Simulation summary

Q: What does PET-MAD-S 1.6 (machine-learned potential) give for RuPd3Ge4 (space group Pm) (+1% biaxial strain in the (001) plane)?
A: The volume is 15.9 Å³/atom.

Task: estimate the vdW-DF2 result for monoclinic Cu4 Ge1 Se8 Sn1 Zn2 (space group #5) (at 1.5 GPa).
Answer: volume 24.9 Å³/atom

Q: What does PET-OMat-S (machine-learned potential) give for cubic O2 Sn1 (space group #227)?
A: The volume is 15.5 Å³/atom.
Experiment gives O2 Sn1 (P42/mnm) a volume of 11.91 Å³/atom (diffraction).

Q: What does PBEsol give for monoclinic Ag1 Al4 Ba2 Mg1 (space group #12) (+1.6% uniaxial strain along [010])?
A: The volume is 27.6 Å³/atom.

Task: estimate the r2SCAN result for trigonal Ag2 Ga1 In1 O4 (space group #162).
Answer: volume 13.3 Å³/atom

Task: estimate the HSEsol result for orthorhombic Fe1 N4 Ru1 (space group #18).
Answer: volume 8.0 Å³/atom

Q: What does PET-OMAD-S (machine-learned potential) give for rhombohedral Al4 As1 In3 Sb6 (space group #160)?
A: The volume is 30.5 Å³/atom.

Q: What does TM give for hexagonal P2 Sr1 Tl2 (space group #194)?
A: The volume is 27.3 Å³/atom.

Q: What does PET-OMAD-S (machine-learned potential) give for monoclinic Cd8 S6 Se1 Te1 (space group #6)?
A: The volume is 26.2 Å³/atom.

Task: estimate the PBEsol result for hexagonal C1 Cd1 F1 K1 O3 (space group #187).
Answer: volume 14.0 Å³/atom
Experiment gives it a volume of 14.44 Å³/atom (293 K, diffraction).

Task: estimate the MACE-MPA-0 (machine-learned potential) result for Nb8Pt (space group Fmmm).
Answer: volume 17.8 Å³/atom

Q: What does HSE06 give for orthorhombic As1 B4 Bi1 Sb2 (space group #38) (-0.8% biaxial strain in the (001) plane)?
A: The volume is 17.1 Å³/atom.

Task: estimate the PET-MAD-S 1.6 (machine-learned potential) result for tetragonal Cd3 Se1 Te2 (space group #119).
Answer: volume 33.0 Å³/atom

Q: What does r2SCAN+rVV10 give for orthorhombic Pd3 Pt3 V2 (space group #69)?
A: The volume is 14.5 Å³/atom.

Task: estimate the HSEsol result for Mn2Zr2CSi2 (space group I4/mmm) (remark: doubtful).
Answer: volume 15.0 Å³/atom

Q: What does r2SCAN give for trigonal C3 Si2 Sn7 (space group #156) (at 2 GPa)?
A: The volume is 20.7 Å³/atom.

Task: estimate the HSE06 result for tetragonal In1 Lu1 Sn2 (space group #129).
Answer: volume 24.8 Å³/atom

Q: What does LAK give for tetragonal B1 Ca1 Pb2 Ru2 (space group #123)?
A: The volume is 20.7 Å³/atom.

Task: estimate the PBEsol result for tetragonal Co1 Fe4 Ga5 (space group #123) (+1% biaxial strain in the (001) plane).
Answer: volume 11.7 Å³/atom

Task: estimate the r2SCAN result for monoclinic Cu5 Si1 (space group #12).
Answer: volume 11.6 Å³/atom

Task: estimate the PET-OMAD-S (machine-learned potential) result for monoclinic Pb5 Se6 Zn1 (space group #12) (+1% uniaxial strain along [001]).
Answer: volume 27.0 Å³/atom

Task: estimate the HSE06 result for orthorhombic Ga1 Pt3 Y4 (space group #25) (-1% biaxial strain in the (001) plane).
Answer: volume 22.3 Å³/atom

Task: estimate the MACE-MPA-0 (machine-learned potential) result for orthorhombic Al2 La1 O6 Sc1 (space group #44).
Answer: volume 10.5 Å³/atom

Task: estimate the r2SCAN result for monoclinic As1 Cs2 Cu2 P1 Rb2 (space group #6).
Answer: volume 32.1 Å³/atom

Task: estimate the PET-OMat-S (machine-learned potential) result for cubic Cu3 W1 (space group #225).
Answer: volume 12.9 Å³/atom

Task: estimate the PBEsol result for trigonal Al2 Hf2 Ni3 Pd1 (space group #156) (-1.5% uniaxial strain along [11-20]).
Answer: volume 14.6 Å³/atom

Task: estimate the r2SCAN result for monoclinic Ba2 O6 Y1 Zr1 (space group #12).
Answer: volume 15.9 Å³/atom

Q: What does PET-OMAD-S (machine-learned potential) give for rhombohedral Ge12 Si1 Sn1 (space group #160) (at 8 GPa)?
A: The volume is 21.1 Å³/atom.

Task: estimate the PBEsol result for hexagonal As1 C2 Hf4 S1 (space group #187) (-0.5% uniaxial strain along [0001]).
Answer: volume 14.9 Å³/atom

Q: What does r2SCAN give for hexagonal Fe6 P4 Zr1 (space group #187)?
A: The volume is 11.3 Å³/atom.

Q: What does PBEsol give for hexagonal Al1 Pt2 Si1 Zn4 (space group #187)?
A: The volume is 15.1 Å³/atom.

Task: estimate the PBEsol result for hexagonal F6 Mg2 Sn1 (space group #189) (+1% uniaxial strain along [0001]).
Answer: volume 13.6 Å³/atom